Simulation summary

Formula	Space group	Case	Functional	Result	expt.
Mg2SSe	P-4m2	As substituting for Se, 1 in 8	DFT-PBEsol	cell parameter a 4.071 Å; c 5.886 Å; ⟨d⟩ from the doped site to its 4 NNs 2.587 Å; relative variation of the volume per atom 0.340 %	-
Cd2Mn3O8	P63mc	F at the O position (next to 3 Mn), 1 in 16	DFT-PBE	cell parameter a 6.050 Å; c 10.14 Å; ⟨d⟩ from the doped site to its 3 NNs 2.139 Å; relative variation of the volume per atom 1.375 %	-
AlCu	P-1	-	DFT-PBEsol	cell parameter a 4.060 Å; b 6.313 Å; c 6.323 Å	-
BaSrTi2O6	P4/mmm	-	DFT (LDA)	cell parameter a 5.524 Å; c 3.900 Å; volumetric mass density 5.813 g/cc; mean distance to the closest neighbouring atom 2.111 Å; average distance between Ti and its 6 nearest neighbours 1.952 Å	-
WMoSe2S2	P-6m2	-	rev-vdW-DF2	cell parameter a 3.231 Å; c 12.74 Å	-
Li3NbS4	P-43m	Cl at the S position, 1 in 16	DFT (r2SCAN)	cell parameter a 6.048 Å; ⟨d⟩ from the doped site to its 4 NNs 2.626 Å	-
As2SSe2	-	2D form	DFT-PBEsol	cell parameter a 3.668 Å; b 9.187 Å; thickness between the outermost atoms 5.750 Å	-
CdAs2	I4122	-	DFT (r2SCAN)	cell parameter a 8.052 Å; c 4.711 Å	a = 7.954, c = 4.678 Å